According to SevenNet-l3i5 (machine-learned potential), Bi₄PO₄I [C2/m, monoclinic] has a volume of 20.5 Å³/atom. According to DFT (PBEsol), AlBN₂ [P4̄m2, tetragonal] (under biaxial strain of +1% in the (110) plane) has a volume of 8.1 Å³/atom. In experiments on GeSe (Pnma), the volume is 22.91 Å³/atom (diffraction). According to SevenNet-0 (machine-learned potential), rocksalt germanium selenide [Fm3̄m, cubic] has a volume of 23.2 Å³/atom. According to PET-OMAD-S+D3(BJ) (machine-learned potential), Sn3SiGe4 [P3m1] (-3.6% biaxial strain in the (11-20) plane) has a volume of 24.9 Å³/atom. At the PET-OMAD-S (machine-learned potential) level, Zn₂SnSiO₆ [R3, rhombohedral] (under biaxial strain of +2.4% in the (0001) plane) shows a volume of 10.5 Å³/atom. According to PBE+U, GeHfO3 [Amm2] has a volume of 14.3 Å³/atom. According to PET-OMat-S (machine-learned potential), FePtPdNi intermetallic [Pmmm, orthorhombic] (under biaxial strain of -1.2% in the (010) plane) has a volume of 13.4 Å³/atom. According to revTPSS, the scandium gallium aluminum oxide ScGa₂AlO₆ [R3, rhombohedral] has a volume of 10.1 Å³/atom. According to SevenNet-l3i5 (machine-learned potential), ordered Na₀.₈Li₀.₂F [R3̄m, rhombohedral] has a volume of 12.0 Å³/atom. According to PET-OMAD-S (machine-learned potential), ordered Ge₀.₂Si₀.₈ [R3m, rhombohedral] (under biaxial strain of +2% in the (101̄0) plane) has a volume of 21.1 Å³/atom. At the DFT (r2SCAN) level, the gallium aluminum arsenide GaAl₂As₃ [P3m1, trigonal] (under biaxial strain of +2% in the (112̄0) plane) shows a volume of 23.5 Å³/atom. According to DFT (r2SCAN), the potassium scandium zirconium oxide KScZr₂O₆ [Pmm2, orthorhombic] has a volume of 14.4 Å³/atom. According to DFT (PBE), the niobium molybdenum silicide NbMoSi [P6̄2m, hexagonal] has a volume of 15.5 Å³/atom. At the DFT (PBE) level, In₄Te₂SeS [Cm, monoclinic] (under biaxial strain of -0.75% in the (100) plane) shows a volume of 30.8 Å³/atom. According to PET-OMat-S (machine-learned potential), Co₃Cu₂ intermetallic [P3m1, trigonal] (under biaxial strain of -1% in the (0001) plane) has a volume of 11.1 Å³/atom. At the DFT (PBE) level, Zn₃SeTe₂ [C222, orthorhombic] shows a volume of 24.7 Å³/atom. According to CHGNet 0.3.0 (machine-learned potential), Co6GeSi5 [Pmm2] (-2.25% uniaxial strain along [001]) (remark: doubtful: it relaxed to a cell whose proportions differ from the given one's by over 8%) has a volume of 11.8 Å³/atom. According to PET-OMat-S (machine-learned potential), the nickel palladium silicide NiPdSi₂ [P2₁, monoclinic] has a volume of 13.0 Å³/atom. At the rev-vdW-DF2 level, PbZnTe2 [Pmn21] shows a volume of 33.6 Å³/atom. According to DFT-LDA, Br2Cl3F3 [Cm] (remark: doubtful: it relaxed to a cell whose proportions differ from the given one's by over 8%) has a volume of 19.6 Å³/atom. At the DFT (PBE) level, SrMgVO4 [I4mm] (at 15 GPa) shows a volume of 11.2 Å³/atom. As measured, unstrained GeF2 (P212121) has a volume of 16.73 Å³/atom (diffraction). According to rev-vdW-DF2, GeF2 [P212121] (-0.5% biaxial strain in the (100) plane) has a volume of 15.7 Å³/atom. Experimentally, SrAg5 (P6/mmm) has a volume of 21.47 Å³/atom (diffraction). At the DFT (PBEsol) level, SrAg₅ intermetallic [P6/mmm, hexagonal] shows a volume of 20.8 Å³/atom. According to DFT (PBE), Hg₂AsBr [P3m1, trigonal] has a volume of 34.2 Å³/atom. According to r2SCAN+D3(BJ)-ATM, ordered Zr₀.₂₅Ti₀.₇₅O₂ [Cm, monoclinic] (under biaxial strain of +1.6% in the (100) plane) has a volume of 12.8 Å³/atom. According to MACE-MPA-0 (machine-learned potential), the lead tin titanium oxide Pb₂SnTiO₆ [R3m, rhombohedral] has a volume of 13.5 Å³/atom. At the DFT (PBEsol) level, MgSiPAs [R3m, rhombohedral] (under biaxial strain of -3% in the (0001) plane) shows a volume of 21.3 Å³/atom. In the lab, TaSi2 (P6422) shows a volume of 14.47 Å³/atom (diffraction). At the DFT (PBEsol) level, tantalum disilicide [P6/mmm, hexagonal] shows a volume of 14.4 Å³/atom. According to DFT (PBEsol), BiAuPdSn [P3m1] has a volume of 22.4 Å³/atom. At the DFT-LDA level, the cadmium tin oxide CdSnO₂ [P4mm, tetragonal] shows a volume of 16.0 Å³/atom. At the GFN1-xTB (tight binding) level, CoNiSi4 [R-3m] shows a volume of 14.2 Å³/atom. According to DFT (PBE), the lead zirconium titanium oxide Pb₃Zr₂TiO₉ [Amm2, orthorhombic] (under biaxial strain of -1% in the (001) plane) has a volume of 14.1 Å³/atom.